Simulation summary

BVO4 (space group I-4)
functional: GW (G0W0@PBEsol)
computed bandgap: 5.3 eV

InGa5N6 (space group Cm), uniaxial [100] strain of +2%
functional: PBE0@PBE
computed bandgap: 3.0 eV

YGaAl2O6 (space group Cm)
functional: SCAN
computed bandgap: 3.8 eV

Ti2S2TeSe (space group P3m1), on the lattice of Sn2S2TeSe
functional: r²SCAN
computed bandgap: 0.0 eV

TaV2N3 (space group Cm)
functional: optB88-vdW
computed bandgap: 0.0 eV

ordered Sn0.0625Ge0.0625Si0.875 (space group Amm2)
functional: HSE06@PBE
computed bandgap: 1.0 eV

ordered Cd0.5Hg0.5Se (space group P3m1), (0001) biaxial strain, ε = +1%
functional: HSE
computed bandgap: 0.6 eV

GeSi7C7Sn (space group P3m1), +1% uniaxial strain along [0001]
functional: GGA-PBEsol
computed bandgap: 0.0 eV

kieserite-type MgH2SeO5 (space group C2/c)
functional: HSE03
computed bandgap: 5.4 eV

SnO2 (stannic oxide) (space group P6222)
functional: GGA-PBE
computed bandgap: 2.0 eV
expt.: SnO2 (P42/mnm): optical gap 3.63 eV (powder, diffuse reflectance)

beta-GaSe (space group P63/mmc), +2.4% biaxial strain in the (0001) plane, other dimensions held
functional: GGA-PBEsol
computed bandgap: 0.3 eV
expt.: unstrained GaSe (P63/mmc): band gap 2.0 eV

ordered PbS0.5Se0.5 (space group P4/nmm), initial space group: Pmn21
functional: GW (G0W0@PBE)
computed bandgap: 0.6 eV
expt.: PbS0.5Se0.5 (alloy, Fm-3m): band gap 0.33 eV (300 K)